DFT results

At the v2-sregTM level, CdMoN2 (P63mc) (-1% uniaxial strain along [0001]) shows a DOS within ~0.2 eV of E_F of 0.140 states/eV per atom. At the r²SCAN level, Hf2Cr3Fe (R-3m, no. 166) shows a formation energy per atom of 0.07 eV atom⁻¹. According to r²SCAN, BaSr2AlO4F (I4/mcm, no. 140) ((110) biaxial strain, ε = -0.8%) has a mean atomic volume of 14.7 Å^3/atom. In the lab, unstrained TaNO (P21/c) shows a smallest direct gap of 2.67 eV (powder, optical). At the HSE level, β-TaNO (strained +2.25% in shear between [001] and [010]) shows a calculated minimum direct band gap of 3.365 eV, a strain energy of 2.012 meV per atom and a tangential stress of 2.695 GPa. At the GGA-PBEsol level, Pb4CdS2Se3 (R-3m) (on the lattice of Pb4MgS2Se3) (remark: doubtful: the gap is so narrow that the bands may be inverted) shows a harmonic average of the effective mass of holes over crystal directions of 0.159 m0. At the rVV10 level, Mg3La3Pt2Ag (P-62m, no. 189) shows a calculated bandgap of 0.00 eV. At the BEEF-vdW level, Ti2Cu4Ni2B (I4/mmm, no. 139) shows a mean atomic volume of 12.4 Å^3/atom. Experimentally, HfPdGa (P-62c) has a volume of 16.99 Å³/atom (293 K, diffraction). At the r²SCAN level, HfPdGa (P-62m, no. 189) shows a mean atomic volume of 17.1 Å^3/atom. According to r²SCAN, SrLaSn4 (P2/m, no. 10) has a calculated bandgap of 0.00 eV. In experiments on CO2 (Pa-3) at ambient pressure, the volume is 14.82 Å³/atom (150 K, diffraction). At the vdW-DF3-opt2 level, carbon dioxide (Pbcn, no. 60) (at p = 3 GPa) shows a mean atomic volume of 11.8 Å^3/atom. According to r²SCAN, Cd3LaZr2 (P4/mmm, no. 123) (same cell size and shape as Mg3LaZr2) has a DOS within ~0.2 eV of E_F of 0.967 states/eV per atom. At the HSE level, Ru2Rh2Cu2AlGa (P4mm, no. 99) (remark: doubtful: it includes the strain energy of another functional's geometry) shows a formation energy per atom of -0.24 eV atom⁻¹.